Computed values

Hf₂Si (hafnium silicide) (I4/mcm), -2% uniaxial strain parallel to [110] by r²SCAN+SOC => volume 18.3 Å³/atom
Ti3C2N (P-3m1) by GFN1-xTB (tight binding) => volume 9.6 Å³/atom
La₂GaSn₂Ge (lanthanum gallium tin germanide) (P6̄m2) by r2SCAN => volume 26.9 Å³/atom
SrAu4Sb (F-43m) by optB88-vdW => volume 22.3 Å³/atom
LiMg₂NS (P4/mmm) by r2SCAN => volume 13.3 Å³/atom
beta-BeO, +1.5% (110) biaxial strain by PBEsol => volume 7.3 Å³/atom; vs experimental value: unstrained BeO (P42/mnm): volume = 6.97 Å³/atom (diffraction)
Mg₃Ir₂ZnSi₂ (magnesium iridium zinc silicide) (P3m1) by r²SCAN+rVV10 => volume 15.9 Å³/atom
HfWGa (Imma) by HISS => volume 17.3 Å³/atom
Ta-Pd-Ni compound TaPd₂Ni (P4/mmm), -3.6% (001) biaxial strain by LDA => volume 13.3 Å³/atom
Ge₂O₇Y₂ (C2/m), +1% (001) biaxial strain by r2SCAN => volume 14.2 Å³/atom; vs experimental value: unstrained Ge2O7Y2 (P41212): volume = 13.02 Å³/atom (diffraction)
La-Ti-Pd-Rh compound LaTi₂PdRh (I4mm) by LDA => volume 19.2 Å³/atom
AcAg2BSeS3 (P1) by HSE06 (remark: doubtful) => volume 20.9 Å³/atom
Ba₂MgAl₂As₄ (barium magnesium aluminum arsenide) (C2/m) by r2SCAN => volume 25.8 Å³/atom
AsGa₃In₂P₄ (R3m) by PET-OMat-S (machine-learned potential) => volume 23.6 Å³/atom
KCd₂AlS₄ (potassium cadmium aluminum sulfide) (I4̄2m) by AM05 => volume 24.9 Å³/atom
MgZn5Se6 (P3m1) by r2SCAN => volume 23.3 Å³/atom
Sr₃PtO₄ (strontium platinum oxide) (I4/mmm) by HSE06 => volume 15.7 Å³/atom
Au₂Se₃Si (Cc) by LDA => volume 22.0 Å³/atom
B₂In₂PSb₃ (R3m) by GAM => volume 24.6 Å³/atom
BrCl₅MnRb₂ (I4mm) by r2SCAN => volume 27.9 Å³/atom
LaYO3 (P3m1), -2.25% biaxial strain in the (0001) plane by PBEsol => volume 14.3 Å³/atom
Ca-La-Ir-Ru compound Ca₄La₄IrRu (I4/mmm) by optB88-vdW => volume 35.8 Å³/atom
Au₂CdGeS₂Se₂ (P1) by r2SCAN => volume 25.1 Å³/atom
AlBiInSb (Pmm2), -0.8% (010) biaxial strain by HSE06 => volume 33.1 Å³/atom
Ba-Rh-Sn compound BaRh₂Sn (R3̄m) by r²SCAN+SOC => volume 25.3 Å³/atom
Mo-Cu compound Mo₄Cu (I4/m) by PBEsol => volume 14.7 Å³/atom
Hg-Ni compound HgNi (Pm3̄m), -2.25% (001) biaxial strain by rev-vdW-DF2 => volume 15.3 Å³/atom; vs experimental value: unstrained HgNi (P4/mmm): volume = 13.99 Å³/atom (diffraction)
HfAl₂Si (hafnium aluminum silicide) (Cmcm) by HSE06 => volume 16.5 Å³/atom
CaZnBiH (calcium zinc bismuth hydride) (P3m1) by MS0 => volume 20.7 Å³/atom
AgGeInSe₄ (I4̄) by LDA => volume 24.7 Å³/atom
IrPS (P213), +2.4% uniaxial strain along [001] by r2SCAN => volume 15.4 Å³/atom
As₄CdGa₂Si (I4̄2m) by PBEsol => volume 23.2 Å³/atom